formula  symmetry  system  theory  result  experimental value
gamma-selenium dioxide  No. 26  under +5.4% shear between [001] and [100]  rev-vdW-DF2  hole mass (harmonic mean over directions) 2.728 m_e; energy relative to the unstrained cell 1.009 meV/atom; shear stress 0.431 GPa  -
ordered Al2Se2Te0.5S0.5  No. 25  -3% (100) biaxial strain  HLE17  computed smallest direct gap 3.007 eV  -
NbRu  P4/nmm  -  SevenNet-l3i5 (machine-learned potential)  volume 16.2 Å³ per atom  NbRu (P4/mmm): volume = 15.21 Å³/atom (diffraction)
AlIn2AsSb2  No. 22  fixed In2AlPSb2 cell  DFT-PBEsol  mean distance to the nearest neighbour 2.764 Å; mean distance from the As site to its 4 nearest neighbours 2.772 Å  -
TaMo6  I4/mmm  -  hybrid DFT (HSE06)  density of states within about 0.2 eV of the Fermi level 0.293 states/eV per atom  -
europium(III) fluoride (EuF3)  No. 176  -  DFT-PBEsol  density 6.127 g/cm³; mean distance to the nearest neighbour 2.319 Å; lattice constant a 5.979 Å; lattice constant c 3.658 Å; mean distance from the F site to its 11 nearest neighbours 2.641 Å  EuF3 (Pnma): density = 6.79 g/cm³
Ru5IrTaTi  No. 25  fixed TiTaIrCo5 cell  DFT-PBEsol  elastic Debye temperature 561.5 K  -
Fe5Zn  Cmmm  -  DFT (LDA)  net magnetic moment 1.74 μB per atom  -
thionyl chloride (SOCl2)  No. 14  1 GPa  rev-vdW-DF2  volume 21.2 Å³ per atom  -
Cu2SO3  No. 14  +0.8% (010) biaxial strain  hybrid DFT (HSE06)  computed band gap 3.44 eV  -
HgPbS2  No. 11  -  rev-vdW-DF2  volume 25.1 Å³ per atom  -
In3Ni5  No. 65  biaxially strained by +1.6% in the (010) plane, cell otherwise fixed  DFT-PBEsol  density of states within about 0.2 eV of the Fermi level 0.596 states/eV per atom; energy relative to the unstrained cell 7.175 meV/atom; mean in-plane stress, positive in tension 4.999 GPa  -
ZnRu4Mo3  No. 166  -  N12  volume 14.3 Å³ per atom  -
ordered AlP0.2As0.6Sb0.2  No. 44  Imm2-type order, 40% pairs of dissimilar atoms  DFT (r2SCAN)  energy relative to the Imm2 order with 20% unlike pairs -1.121 meV/atom  -
C6H7N3O3  No. 14  +0.8% (001) biaxial strain  r2SCAN+D3(BJ)  hole mass (harmonic mean over directions) 5.235 m_e; energy relative to the unstrained cell 0.082 meV/atom; mean in-plane stress, positive in tension 0.258 GPa  -
VW3S3Se5  No. 156  -  DFT (LDA)  net magnetic moment 0.03 μB per atom  -